In experiments on unstrained CaH2 (Pnma), the volume is 12.23 Å³/atom (293 K, diffraction).
Task: estimate the mBEEF result for cubic CaH2 (space group Fm-3m, no. 225) (-0.5% (001) biaxial strain).
Answer: V/N 13.9 Å³ per atom

Task: estimate the MACE-MPA-0 (machine-learned potential) result for orthorhombic Zn5Mg2O7 (space group Imm2, no. 44) (ordering with Imm2 symmetry, 48% of pairs unlike).
Answer: V/N 12.3 Å³ per atom

Q: What does r²SCAN give for monoclinic V2Ti2Si2C (space group Cm, no. 8)?
A: The V/N is 13.3 Å³ per atom.

Q: What does GGA-PBEsol give for trigonal MgGeZnSe3 (space group P3m1, no. 156) (P = 1.5 GPa)?
A: The V/N is 19.7 Å³ per atom.

Task: estimate the rVV10 result for In3Te4 (space group R-3m).
Answer: V/N 32.4 Å³ per atom

Measurements on Sb2S3 (Pnma) at ambient pressure find a volume of 24.16 Å³/atom (diffraction).
Q: What does HSE06 give for rhombohedral Sb2S3 (space group R-3c, no. 167) (P = 1 GPa)?
A: The V/N is 27.2 Å³ per atom.

Q: What does HSE06 give for KRb3Li4Te4 (space group I4mm) (-1% biaxial strain in the (001) plane)?
A: The V/N is 31.5 Å³ per atom.

Task: estimate the PET-MAD-S 1.6 (machine-learned potential) result for rhombohedral In5N2As2Sb (space group R3m, no. 160) (-2% uniaxial deformation along [0001]).
Answer: V/N 23.7 Å³ per atom

Q: What does SevenNet-l3i5 (machine-learned potential) give for orthorhombic NaLi2Ba3SbBi2 (space group Amm2, no. 38)?
A: The V/N is 34.9 Å³ per atom.

Q: What does GGA-PBEsol give for ScTiAg4 (space group P4/mmm)?
A: The V/N is 17.2 Å³ per atom.

Q: What does EAM (force field) give for tetragonal CoTa8 (space group I4/mmm, no. 139) (-3% (001) biaxial strain)?
A: The V/N is 16.9 Å³ per atom.

Q: What does MACE-MPA-0 (machine-learned potential) give for Ba2SnSb2 (space group Immm)?
A: The V/N is 36.2 Å³ per atom.

Task: estimate the HSEsol result for monoclinic Ni3Fe8Co (space group P2/m, no. 10).
Answer: V/N 11.6 Å³ per atom

Task: estimate the PET-OMat-S (machine-learned potential) result for orthorhombic PtWTiSi3 (space group Amm2, no. 38).
Answer: V/N 14.7 Å³ per atom

Task: estimate the r²SCAN result for tetragonal W2Ca3N6 (space group I4/mmm, no. 139).
Answer: V/N 13.6 Å³ per atom

Q: What does SevenNet-0 (machine-learned potential) give for rhombohedral CdNa4As2 (space group R-3m, no. 166)?
A: The V/N is 29.2 Å³ per atom.

Task: estimate the SevenNet-l3i5 (machine-learned potential) result for tetragonal Ni4Pt3Co (space group P4/mmm, no. 123).
Answer: V/N 12.7 Å³ per atom

Task: estimate the r²SCAN result for trigonal Cd5ZnO6 (space group P31m, no. 157).
Answer: V/N 15.6 Å³ per atom

Q: What does r²SCAN+rVV10 give for tetragonal Zn4Lu (space group I4/mmm, no. 139)?
A: The V/N is 16.3 Å³ per atom.

Q: What does PET-MAD-S 1.6+D3(BJ) (machine-learned potential) give for LiAgB2S4 (space group I-4)?
A: The V/N is 15.3 Å³ per atom.

Task: estimate the PET-MAD-S 1.6 (machine-learned potential) result for SrCa3Ir2Ag2N2 (space group Pmna).
Answer: V/N 20.5 Å³ per atom

Task: estimate the rVV10 result for monoclinic Si8H19AlCl2N2 (space group P21, no. 4).
Answer: V/N 14.4 Å³ per atom

In the lab, AlScO3 (Pnma) shows a volume of 9.30 Å³/atom (293 K, diffraction).
Q: What does LDA give for hexagonal AlScO3 (space group P63/mmc, no. 194)?
A: The V/N is 10.8 Å³ per atom.

Task: estimate the MACE-MPA-0 (machine-learned potential) result for tetragonal AgIn4Ni (space group P4/mmm, no. 123).
Answer: V/N 21.3 Å³ per atom

Task: estimate the GGA-PBEsol result for Na2Hg2GeSn (space group P-6m2).
Answer: V/N 23.2 Å³ per atom

Q: What does GGA-PBEsol give for tetragonal Co6NiTi (space group P4/mmm, no. 123) (ordering with P4/mmm symmetry, 33% of pairs unlike)?
A: The V/N is 10.8 Å³ per atom.

Task: estimate the GGA-PBEsol result for trigonal AuRh2 (space group P-3m1, no. 164).
Answer: V/N 14.7 Å³ per atom

Q: What does PET-OMAD-S (machine-learned potential) give for cubic TiZr3O8 (space group P-43m, no. 215)?
A: The V/N is 10.7 Å³ per atom.

Task: estimate the HSE06 result for monoclinic Ga3In2P4As (space group Cm, no. 8) (+2% uniaxial deformation along [100]).
Answer: V/N 23.0 Å³ per atom

Task: estimate the HSE06+D3 result for triclinic C16H11BrO (space group P1, no. 1).
Answer: V/N 10.6 Å³ per atom

Measurements on unstrained Ga2Se2Te (I41md) find a volume of 28.26 Å³/atom (diffraction).
Task: estimate the SOGGA result for Ga2Se2Te (space group I41md) (-1.5% biaxial strain in the (001) plane).
Answer: V/N 26.9 Å³ per atom

Q: What does r²SCAN+D3(BJ)-ATM give for C8H6N2O2Te4 (space group P-1)?
A: The V/N is 14.7 Å³ per atom.